When HfN$_2$Ti in Cm is calculated with SevenNet-0 (machine-learned potential), the atomic volume is 11 A^3/atom.
When ErNi₂Pb in #62 is calculated with PBE, the atomic volume is 19 A^3/atom.
We ran PBEsol on Mo$_3$Nb in C2/m (R-3m order) and found that its atomic volume is 16 A^3/atom.
We ran PBEsol on AlAs$_2$Ga$_5$P$_4$ in Cm and found that its atomic volume is 21 A^3/atom.
When h-BN (started as P63/mmc) is calculated with LDA, the atomic volume is 9 A^3/atom. As measured, it has a volume of 9.04 Å³/atom (diffraction).
We ran LDA on C15 Al$_2$Sc in Fd-3m (+4.5% biaxial strain in the (001) plane) and found that its atomic volume is 19 A^3/atom.
We ran PBE+D3 on Rb2Pb2H5Br in P4/mmm and found that its atomic volume is 24 A^3/atom.
We ran SevenNet-0 (machine-learned potential) on AuPSSe in R3m (at 3 GPa) and found that its atomic volume is 22 A^3/atom.